Calculated properties

LiCu₂TaSe₄ in P4̄2m, tetragonal by HSE06 -> calculated least direct gap 2.83 eV
Ga₂MoO₆ in P4₂/mnm, tetragonal by HSE06 -> calculated least direct gap 2.00 eV, calculated band gap with spin-orbit coupling 2.00 eV
BaBiO₃ in P1̄, triclinic by HSE06 -> calculated least direct gap 1.67 eV
RbNaTaNCl4 in Ama2 by HSE06 -> calculated least direct gap 2.83 eV, calculated band gap with spin-orbit coupling 2.80 eV
monoclinic GaAlO₃ in C2/m, monoclinic by HSE06 -> calculated least direct gap 5.26 eV [observed: GaAlO3 (alloy, R-3c): band gap 6.45 eV (film, XPS energy-loss onset)]
TlYSe₂ in R3̄m, rhombohedral by HSE06+D3 -> calculated least direct gap 2.57 eV, calculated band gap with spin-orbit coupling 1.54 eV, density 6.81 g/cm³, energy above competing phases -44 meV/atom [observed: TlYSe2 (monoclinic): density 6.34 g/cm³ (X-ray)]
RbKMgSnS₄ in I222, orthorhombic by HSE06 -> calculated least direct gap 3.58 eV, calculated band gap with spin-orbit coupling 3.56 eV
Cu₂MoO₄ in I4₁/amd, tetragonal by r2SCANh -> calculated least direct gap 2.50 eV, density 4.65 g/cm³, energy above competing phases 65 meV/atom
CaCdO2 in R-3m by HSE06 -> calculated least direct gap 3.92 eV, calculated band gap with spin-orbit coupling 3.35 eV [observed: Cd0.5Ca0.5O (alloy, Fm-3m): optical gap 2.83 eV]
Ag2MgTe2 in P-3m1 by r2SCAN+rVV10 -> calculated least direct gap 1.14 eV
K₃Mg₃H₂F₇ in P4/mmm, tetragonal by HSE06 -> calculated least direct gap 5.27 eV, density 2.80 g/cm³, energy above competing phases 7 meV/atom
NaNbN₂ in P2₁/c, monoclinic by HSE06 -> calculated least direct gap 2.91 eV, calculated band gap with spin-orbit coupling 2.52 eV
La₂ScGaO₆ in P2₁/c, monoclinic by HSE06 -> calculated least direct gap 5.92 eV, calculated band gap with spin-orbit coupling 5.91 eV
Ca₃Al₂Ge₃O₁₂ in Ia3̄d, cubic by HSE06 -> calculated least direct gap 5.63 eV, calculated band gap with spin-orbit coupling 5.63 eV [observed: optical gap 6.0 eV (garnet, approximate, absorption edge near 210 nm, diffuse reflectance)]
ZnAl2GeN4 in I-42m by HSE06 -> calculated least direct gap 4.23 eV, calculated band gap with spin-orbit coupling 4.22 eV
LiCuZn₂Ga₂Si₆S₆ in C2/m, monoclinic by HSE06 -> calculated least direct gap 1.25 eV
SrSmGaO₄ in Pna2₁, orthorhombic by HSE06 (remark: 4f levels left out) -> calculated least direct gap 5.41 eV
spinel CdGa₂O₄ by HSE06 -> calculated least direct gap 3.50 eV, calculated band gap with spin-orbit coupling 3.40 eV [observed: band gap 3.5 eV (powder, diffuse reflectance)]
Sn₃O₄ in P4₂/mbc, tetragonal by HSE06 -> calculated least direct gap 2.47 eV, density 5.94 g/cm³, energy above competing phases 39 meV/atom
alpha-ZrW₂O₈ by HSE06 -> calculated least direct gap 5.33 eV, calculated band gap with spin-orbit coupling 5.23 eV, density 5.01 g/cm³, energy above competing phases 10 meV/atom [observed: optical gap 4.0 eV (at an unstated temperature), density 5210 kg/m³ (cubic)]
norbergite-type Al₃BO₆ by HSE06 -> calculated least direct gap 7.78 eV, density 3.79 g/cm³
InAs₂O₆ in R3c, rhombohedral by HSE06 -> calculated least direct gap 3.72 eV, calculated band gap with spin-orbit coupling 3.62 eV, density 4.48 g/cm³, energy above competing phases 89 meV/atom
ThPdSn in F4̄3m, cubic by HSE06 -> calculated least direct gap 0.77 eV, calculated band gap with spin-orbit coupling 0.42 eV
LaBiO3 in R3c by HSE06 -> calculated least direct gap 4.50 eV
Y₇IrO₁₂ in R3̄, rhombohedral by HSE06 -> calculated least direct gap 4.06 eV, calculated band gap with spin-orbit coupling 3.80 eV, density 5.91 g/cm³, energy above competing phases 3 meV/atom
CsBa₆ScRu₄O₁₈ in P3̄m1, trigonal by r2SCAN+rVV10 -> calculated least direct gap 0.63 eV
Pb₃V₂O₉ in P2₁/m, monoclinic by r2SCAN+U -> calculated least direct gap 1.74 eV
Tl2TiF6 in P-3m1 by r2SCAN+U+rVV10 -> calculated least direct gap 4.14 eV
Ca₄Ga₇AlO₁₆ in Pm, monoclinic by HSE06 -> calculated least direct gap 5.34 eV, calculated band gap with spin-orbit coupling 5.25 eV
rhombohedral Sb₂Te₃ in R3̄m, rhombohedral by HSE06 -> calculated least direct gap 0.48 eV, calculated band gap with spin-orbit coupling 0.00 eV [observed: band gap 0.3 eV (tetradymite, 298 K)]
In₃Al₃SiS₈ in P222, orthorhombic by PBEsol -> calculated least direct gap 0.87 eV
Co₄Sc₃Cr₂V₃O₁₆ in P1, triclinic by HSE06 -> calculated least direct gap 2.90 eV